Computed values

Al5N4As [I-4] / r²SCAN / static dielectric constant 10
ordered InP0.5As0.5 [P-4m2, tetragonal] / HSE06 / computed direct gap Eg,dir 0.740 eV
CdPbSSe [R3m, rhombohedral] / LDA / computed E_gap 1.0 eV
CoFeNiPd [Pmmm, orthorhombic] / r²SCAN / net magnetic moment μ 1.4 μ_B/atom; vs experiment: CoFeNiPd (alloy, Fm-3m): saturation moment per atom = 1.453 μB (50 K, isothermal magnetization)
ordered Sn0.125Si0.375Ge0.5 [P-4m2, tetragonal], +1.6% uniaxial strain along [001] / PBEsol / computed direct gap Eg,dir 0.292 eV
Y2ScAlN4 [R-3m], +1.5% biaxial strain in the (10-10) plane, other dimensions held / PBE / total energy per atom referenced to zero strain 7.285 meV/atom / mean in-plane stress σ∥ (positive = tensile) 6.090 GPa
CdMnSeTe [R3m, rhombohedral], spins alternating (0001) planes / PBEsol / crystal density 5.368 g/cm3 / mean distance to the closest neighbouring atom 2.618 angstrom
O4TiV, 2D form / PBE / E_vac − EF 6.4 eV